Computed values

Formula; Symmetry; System; Functional; Remark; Result; observed
rhombohedral AlIn3P3Sb; R3m, #160; -; GFN1-xTB (tight binding); -; volume 25.7 Å³ per atom; -
rhombohedral Hg5SSe4; R3m, #160; -; PET-OMAD-S (machine-learned potential); -; "elastic constant C44 11.54 GPa; Poisson's ratio (Hill average) 0.378; longitudinal speed of sound in a polycrystal 2.941 km/s; transverse speed of sound in a polycrystal 1.304 km/s; elastic Debye temperature 144.1 K"; -
Ba2ZrNbO6; Fm-3m; -; PET-OMAD-S (machine-learned potential); -; "shear modulus (Hill average) 91.09 GPa; Young's modulus (Hill average) 231.1 GPa; elastic constant C11 329.7 GPa; elastic constant C12 84.65 GPa; elastic constant C44 74.58 GPa; Poisson's ratio (Hill average) 0.269"; -
TiTaW2Mo4; P4/mmm; -; DFT-HSE06; -; calculated band gap 0.00 eV; -
hexagonal In2ZnPt; P6_3/mmc, #194; -; HSEsol; -; density of states within about 0.2 eV of the Fermi level 0.381 states/eV per atom; -
monoclinic KBr2; C2/m, #12; under biaxial strain of +4.5% in the (100) plane, other dimensions fixed; DFT-r2SCAN; -; "energy relative to the unstrained cell 11.41 meV/atom; mean in-plane stress, positive in tension 0.917 GPa"; -
AuAlS2; I-42d; -; mBEEF; -; formation energy -0.69 eV per atom; -
Be2Hg2STe3; Pmm2; -; MS-PBEl; -; volume 26.3 Å³ per atom; -
RbCdBiI6; P312; at 1.5 GPa; DFT-PBEsol; -; "mean electronic relative permittivity 5.099; long-wavelength refractive index (mean over directions) 2.258; birefringence (extraordinary less ordinary index) -0.168"; -
tetragonal Cu8Mn; I4/mmm, #139; at the lattice parameters of MnPt8; MACE-MPA-0 (machine-learned potential); -; lowest optical phonon at the zone centre (negative if imaginary) 76.72 cm⁻¹; -
rhombohedral Ir3RuO8; R-3, #148; -; DFT-PBEsol; without LO-TO splitting; highest zone-center phonon 692 cm⁻¹; -
rhombohedral PbCdTe2; R-3m, #166; -; DFT-HSE06; -; calculated smallest direct gap 1.423 eV; -
HfZr2NbN4; Pmm2; -; DFT-PBEsol; -; elastic Debye temperature 614.3 K; -
tetragonal iron palladium (FePd); I4_1/amd, #141; -; PET-OMat-S (machine-learned potential); -; "elastic constant C44 74.82 GPa; Poisson's ratio (Hill average) 0.368"; -
tetragonal Co2LaSiAs; I4mm, #107; -; PET-OMat-S (machine-learned potential); -; volume 16.7 Å³ per atom; -
monoclinic Sn2Pb2Se2TeS; Cm, #8; -; vdW-DF2; -; "shear modulus (Hill average) 11.01 GPa; Young's modulus (Hill average) 28.85 GPa; highest zone-centre vibration of the computed cell 171.5 cm⁻¹; Poisson's ratio (Hill average) 0.310; longitudinal speed of sound in a polycrystal 2.584 km/s; transverse speed of sound in a polycrystal 1.356 km/s"; -
tetragonal Al4CuTa; P4/mmm, #123; -; DFT (LDA); -; density of states within about 0.2 eV of the Fermi level 0.510 states/eV per atom; -
tetragonal Ir2RhNb; P4/mmm, #123; -; DFT-PBEsol; -; elastic Debye temperature 473.4 K; -
rhombohedral PdNa2O2; R-3m, #166; -; r2SCAN+rVV10; doubtful: it includes the strain energy of another functional's geometry; formation energy -0.79 eV per atom; -
monoclinic GeSnSSe; Cm, #8; -; DFT-HSE06; doubtful: it relaxed to a cell whose proportions differ from the given one's by over 8%; calculated band gap 1.51 eV; -
C54-titanium disilicide; -; -1.2% [100] uniaxial strain; DFT-r2SCAN; -; volume 13.8 Å³ per atom; unstrained TiSi2 (Fddd): volume = 14.14 Å³/atom (diffraction)
rhombohedral SnRh2Ba; R-3m, #166; -; DFT-r2SCAN; -; lowest optical phonon at the zone centre (negative if imaginary) 55.30 cm⁻¹; -
rutile molybdenum dioxide; -; -; WC; -; magnetic moment 0.62 μB per atom; -
trigonal AlHgTeI; P3m1, #156; -; BEEF-vdW; -; formation energy -0.49 eV per atom; -